Calculated properties

Task: estimate the HSE06 hybrid DFT result for tetragonal CrF₆Hf [I4/mmm, tetragonal] (antiferromagnetic order between adjacent (110) planes) (remark: doubtful: it includes the strain energy of another functional's geometry).
Answer: energy relative to the ferromagnetic start -4.35 meV per Cr atom

Task: estimate the MGGAC result for beta-Br₃CsSn (under biaxial strain of +1.5% in the (001) plane).
Answer: theoretical band gap 1.17 eV

When unstrained Ba3Sc2Cu2O5S2 (I4/mmm) is measured, the band gap is 3.27 eV (powder, diffuse reflectance).
Q: What does DFT (PBEsol) give for Ba3Sc2Cu2O5S2 [I4/mmm] (+0.5% biaxial strain in the (110) plane)?
A: The theoretical smallest direct gap is 1.631 eV.

Task: estimate the PBEsol+DMFT result for BaYMn4P4 [P4/mmm] (at 6 GPa).
Answer: largest lasting moment of a d shell in the paramagnet 1.101 μB, largest instantaneous moment of a d shell 2.162 μB and mass enhancement of the quasiparticles 2.507

Q: What does DFT (PBEsol) give for monoclinic NbO₁₀SbTa₂ [Pm, monoclinic] (under biaxial strain of +1.5% in the (010) plane) (remark: doubtful)?
A: The mean electron mass is 1.26 electron masses.

Q: What does DFT (PBEsol) give for Ni3Pb [Pm-3m]?
A: The density of states within about 0.4 eV of the Fermi level is 0.930 states/eV per atom.

Q: What does r2SCAN meta-GGA give for tetragonal MgSTe₄Zn₄ [I4̄m2, tetragonal] ([110] axis strained by +4.5%, remaining dimensions unchanged)?
A: The theoretical band gap is 1.63 eV.

Q: What does MACE-MPA-0 (machine-learned potential) give for cubic Cu₄NiU [F4̄3m, cubic]?
A: The volume is 14.3 Å³ per atom.

Q: What does PET-OMat-S (machine-learned potential) give for monoclinic CoFe₄Se₈ [C2/m, monoclinic]?
A: The shear modulus (Hill average) is 39.53 GPa, the Young's modulus (Hill average) is 98.82 GPa, the Poisson's ratio (Hill average) is 0.250, the longitudinal speed of sound in a polycrystal is 4.181 km/s, the transverse speed of sound in a polycrystal is 2.414 km/s and the elastic Debye temperature is 309.0 K.

Experimentally, HNaO (P21/m) has a volume of 10.98 Å³/atom (diffraction).
Q: What does r2SCAN+D4 give for tetragonal HNaO [P4/nmm, tetragonal]?
A: The volume is 10.1 Å³ per atom.

Task: estimate the rVV10 result for NbVS2Se2 [P-3m1].
Answer: density 4.981 g/cm³, mean distance to the nearest neighbour 2.513 Å, lattice constant a 3.410 Å, lattice constant c 12.11 Å and mean distance from the Nb site to its 6 nearest neighbours 2.506 Å

Task: estimate the HSE06 hybrid DFT result for rhombohedral Ag₂AuNi₃Pd₃Sn₆ [R3, rhombohedral].
Answer: volume 18.0 Å³ per atom

Task: estimate the optB88-vdW result for rhombohedral AlNb₂Pt₄Ti [R3̄m, rhombohedral] (constrained to the TiNb₂Ru₄Al lattice).
Answer: theoretical band gap 0.00 eV

Q: What does revTPSS give for tetragonal AlKSe₂ [I4/mcm, tetragonal] (ε_biax = +2.4% in the (001) plane, all other strains zero)?
A: The mean electron mass is 0.23 electron masses.

In the lab, unstrained Cu2S4SnZn (kesterite, I-4) shows a density of 4.547 g/cm³ (powder, X-ray density, X-ray diffraction).
Task: estimate the r2SCAN meta-GGA result for orthorhombic Cu₂S₄SnZn [Ama2, orthorhombic] (ε_[100] = +1.6%, uniaxial).
Answer: lattice constant a 7.790 Å, lattice constant b 7.714 Å, lattice constant c 10.69 Å, density 4.545 g/cm³, mean distance to the nearest neighbour 2.305 Å and shortest distance from S to its first shell of neighbours 2.238 Å

Task: estimate the r2SCAN meta-GGA result for tetragonal Ga₆MgSc [P4/mmm, tetragonal].
Answer: bulk modulus 70 GPa

Q: What does PET-MAD-S 1.6 (machine-learned potential) give for orthorhombic BiLa₄Te₃ [Cmmm, orthorhombic]?
A: The lowest optical phonon at the zone centre (negative if imaginary) is -43.23 cm⁻¹.

Task: estimate the SCAN+rVV10 result for BaSr2Lu2O6 [I4/mmm].
Answer: hole mass (harmonic mean over directions) 1.645 m_e

Q: What does PBEsol+D3(BJ) give for alpha-NaS₂Sb (P1̄ starting geometry) (remark: doubtful: it includes the strain energy of another functional's geometry)?
A: The energy relative to the C2/m structure is 9.65 meV/atom.

Task: estimate the r2SCAN meta-GGA result for rhombohedral CoNi₃Pd₄ [R3m, rhombohedral].
Answer: density of states within about 0.2 eV of the Fermi level 0.832 states/eV per atom, spin polarisation near the Fermi level -64.44 % and largest spin moment on one atom 2.163 μB

Q: What does HSE06 hybrid DFT give for tetragonal HfNi₅Sc₄ [P4/mmm, tetragonal]?
A: The density of states within about 0.2 eV of the Fermi level is 0.428 states/eV per atom.

Task: estimate the DFT (PBEsol) result for monoclinic AgI₄Mn [C2, monoclinic] (remark: not the ground state).
Answer: mean distance from the Mn site to its 4 nearest neighbours 2.571 Å

Task: estimate the DFT-LDA result for cubic CdMg₂Ni [Fm3̄m, cubic] (constrained to the Mg₂NiCu lattice).
Answer: density of states within about 0.2 eV of the Fermi level 0.327 states/eV per atom, mean Fermi velocity 9.479 10⁵ m/s, largest spin moment on one atom 0.000 μB, elastic constant C11 173.7 GPa, elastic constant C12 143.0 GPa and elastic constant C44 88.47 GPa

Q: What does r2SCAN meta-GGA give for tetragonal GaLaO [P4/nmm, tetragonal]?
A: The density of states within about 0.2 eV of the Fermi level is 0.510 states/eV per atom.